Calculated properties

When Co5Re3 (Pmm2, No. 25) (on the lattice of Re3Ru5) is calculated with LDA, the density of states within about 0.2 eV of the Fermi level is 1.133 states/eV per atom, the spin polarisation near the Fermi level is -29.41 % and the largest spin moment on one atom is 1.408 μB. We ran PET-OMAD-S (machine-learned potential) on a 2D sheet of SnTiSSe3 (+2% uniaxial strain along a shortest lattice vector, other dimensions held) and found that its lowest optical phonon at the zone centre (negative if imaginary) is 52.08 cm⁻¹. We ran PBE on Ni4ZnO5 (Immm) (+3% biaxial strain in the (001) plane) and found that its lattice constant a is 3.099 Å, its lattice constant b is 4.366 Å, its lattice constant c is 14.57 Å, its density is 6.404 g/cm³, its mean distance to the nearest neighbour is 2.108 Å and its shortest distance from Ni to its first shell of neighbours is 2.097 Å. We ran PBE on AlTaO4 (I-4m2) and found that its volume is 11.8 Å³/atom. In experiments on AlTaO4 (C2/m), the volume is 11.73 Å³/atom (diffraction). We ran LDA on ZnAu3 (R-3m, No. 166) and found that its formation energy is -0.09 eV/atom. When MnCuSb (I-4m2, No. 119) is calculated with PBE, the density of states within about 0.4 eV of the Fermi level is 0.376 states/eV per atom and the largest spin moment on one atom is 3.806 μB. When MnCuSb (F-43m) is measured, the ordered moment is 3.4 μB (for Mn, 10 K, time-of-flight neutron powder diffraction refinement). When Zn2AsI (R3m) (+1% biaxial strain in the (0001) plane) is calculated with PBEsol, the computed band gap is 0.26 eV. We ran PBE on Hg2Pr (P6/mmm, No. 191) (remark: not the ground state) and found that its volume is 25.8 Å³/atom. When rock-salt LaTe (Fm-3m) is calculated with WC, the formation energy is -1.60 eV/atom. In the lab, it shows a formation enthalpy of -279.2 kJ/mol (298 K, Knudsen effusion mass spectrometry). When B20 MnSi (-1.6% biaxial strain in the (001) plane) is calculated with PBEsol, the volume is 11.0 Å³/atom. Experimentally, unstrained MnSi (P213) has a volume of 11.82 Å³/atom (diffraction). We ran r2SCAN on ordered Al0.25Ga0.75N (P3m1, No. 156) (-1.5% uniaxial strain along [11-20]) and found that its hole mass (harmonic mean over directions) is 0.554 m_e, its energy relative to the unstrained cell is 2.461 meV/atom and its uniaxial stress, positive in tension is -4.816 GPa. We ran PBE on CrCsCl3 (P6_3/mmc, No. 194) and found that its density of states within about 0.2 eV of the Fermi level is 0.550 states/eV per atom, its spin polarisation near the Fermi level is 100 % and its largest spin moment on one atom is 4.002 μB. Measurements on CrCsCl3 (phase not stated) find an ordered moment of 3.2 μB (for Cr, neutron diffraction). When SnHfSi2O8 (P2, No. 3) (+2% biaxial strain in the (010) plane, other dimensions held) is calculated with r2SCAN, the electron effective mass is 0.46 m_e. We ran MACE-MPA-0 (machine-learned potential) on ordered Cd0.75Hg0.25S0.25Te0.75 (Ima2, No. 46) and found that its bulk modulus is 36 GPa. When a 2D sheet of WNbSe4 (+1.5% biaxial strain in its plane) is calculated with vdW-DF, the density of states within about 0.2 eV of the Fermi level is 0.537 states/eV per atom. When Al8As7Bi (Pmm2, No. 25) is calculated with PBEsol, the lowest optical phonon at the zone centre (negative if imaginary) is 33.36 cm⁻¹. We ran MACE-MPA-0 (machine-learned potential) on SnMgN2 (P3m1, No. 156) (at 16 GPa) and found that its volume is 13.1 Å³/atom. When 4H-SiC (P63mc) (+2.4% biaxial strain in the (0001) plane) is calculated with RPBE, the volume is 11.2 Å³/atom. Measurements on unstrained SiC (24-layer polytype, R3m) find a volume of 10.37 Å³/atom (diffraction). We ran LDA on GaAuSe2 (P3m1, No. 156) and found that its formation energy is -0.16 eV/atom. When WRuHfN3 (I4mm, No. 107) is calculated with PBEsol, the volume is 10.7 Å³/atom. We ran r2SCAN on SnCr2Ba3O9 (P6_3mc, No. 186) and found that its computed gap between filled and empty bands at the mesh's k-points, which can be wider than the band gap (0 if under 0.1 eV) is 0.23 eV. When Al10CoTa (R-3, No. 148) (-2.4% biaxial strain in the (0001) plane) is calculated with PBEsol, the lattice constant a is 4.792 Å, the lattice constant c is 26.50 Å, the density is 4.818 g/cm³, the mean distance to the nearest neighbour is 2.680 Å, the shortest distance from Ta to its first shell of neighbours is 2.766 Å and the longest distance from Ta to its first shell of neighbours is 2.772 Å. We ran WC on AlScO3 (R3c, No. 161) and found that its hole mass (harmonic mean over directions) is 1.091 m_e. We ran PBE on MoTaC2 (Imm2, No. 44) and found that its density of states within about 0.2 eV of the Fermi level is 0.587 states/eV per atom and its mean Fermi velocity is 3.327 10⁵ m/s.